Calculated properties

formula & symmetry & case & functional & remark & result & measured \\
\hline
WVO$_4$ & I$\bar{4}$m2 & - & PET-OMat-S (machine-learned potential) & - & average volume per atom 12.7 A^3/atom & - \\
InAs & Pa-3 & - & LDA & doubtful: the k-mesh, or the interpolation on it, may be too coarse & Vickers hardness (empirical model) 2.956 GPa; longitudinal sound velocity v$_l$ (polycrystalline) 3.690 km/s; transverse sound velocity v$_t$ of the polycrystalline aggregate 1.750 km/s; Debye temperature from elastic wave velocities 201.4 K & InAs (F-43m): longitudinal speed of sound 4.35 km/s, transverse speed of sound 2.35 km/s; InAs (sphalerite, F-43m): microindentation hardness 330 kgf/mm²; InAs (zinc blende, F-43m): Debye temperature 247 K \\
LaCuOS & P4/nmm & +2% biaxial strain in the (001) plane, other dimensions held & PBEsol & - & strain-induced change in total energy 8.859 meV atom⁻¹; mean biaxial stress (tension positive) 4.375 GPa & - \\
wurtzite AlSb & - & +2.25% biaxial strain in the (0001) plane & PBE+D3 & - & hole eff. mass (directional harmonic avg.) 0.177 m₀ & unstrained AlSb (zincblende, F-43m): hole mass 0.4 m_e (300 K) \\
cubic SrTiO3 & Pm-3m & +0.5% uniaxial strain along [001] & GW (G0W0@PBE) & - & computed minimum direct band gap 3.539 eV & unstrained SrTiO3 (cubic perovskite, Pm-3m): smallest direct gap 3.77 eV (single crystal, 300 K, spectroscopic ellipsometry) \\
cubic NaMgF$_3$ & - & - & PBEsol & - & frequency of the lowest Γ-point optical mode (negative values denote imaginary frequencies) -36.64 1/cm; mean electronic dielectric constant ε$_∞$ 1.935; mean long-wavelength refractive index 1.391; birefringence Δn (n$_e$ − n$_o$) 0.000 & NaMgF3 (neighborite): refractive index 1.364 (at 589 nm, single value for anisotropic crystal); NaMgF3 (neighborite, Pnma): size of the birefringence 0.003 (at 589 nm) \\
Pt$_2$Pd$_3$Ge$_2$Si$_3$ & P3m1 & on the lattice of Pt2Ni3Ge2Si3 & PBEsol & - & DOS near E$_F$ (about ±0.2 eV) 0.344 states/eV per atom & - \\
Hf3SiO8 & Immm & -1.5% biaxial strain in the (100) plane & PBEsol & - & average volume per atom 10.9 A^3/atom & - \\
CaLaAlO$_4$ & I4mm & - & SevenNet-0 (machine-learned potential) & - & average volume per atom 12.3 A^3/atom & - \\
Cr$_2$OTeCl$_2$ & Pmm2 & - & PBE & - & DOS near E$_F$ (about ±0.2 eV) 0.549 states/eV per atom; spin polarisation in the vicinity of the Fermi level 91.70 %; maximum site-projected spin moment 4.041 μ_B & - \\
Mg2ZnO3 & P-3m1 & - & PBEsol & - & electron band mass 0.30 m₀ & - \\
HfCo$_2$ & Fd$\bar{3}$m & - & MACE-MPA-0 (machine-learned potential) & - & average volume per atom 13.6 A^3/atom & volume 13.68 Å³/atom (diffraction) \\
Ta$_2$O$_5$ & I4/mmm & - & LDA & - & computed minimum direct band gap 1.546 eV & Ta2O5 (Amm2): band gap 4.0 eV (powder, diffuse reflectance) \\
NiBr$_2$ & P$\bar{3}$m1 & at 3 GPa & HSE06 & - & computed E$_{gap}$ 3.14 eV & NiBr2 (phase not stated) at ambient pressure: band gap 3.5 eV (charge-transfer gap) \\
ordered Ta$_{0.5}$Nb$_{0.5}$N & P$\bar{6}$m2 & - & PBE & - & average volume per atom 11.0 A^3/atom & - \\
SiC & P-6m2 & - & PBE & - & density of states at the Fermi level 0.284 states/eV per atom; mean Fermi velocity ⟨v$_F$⟩ 10.74 10⁵ m/s; total energy with respect to the R3m structure 1302 meV atom⁻¹ & - \\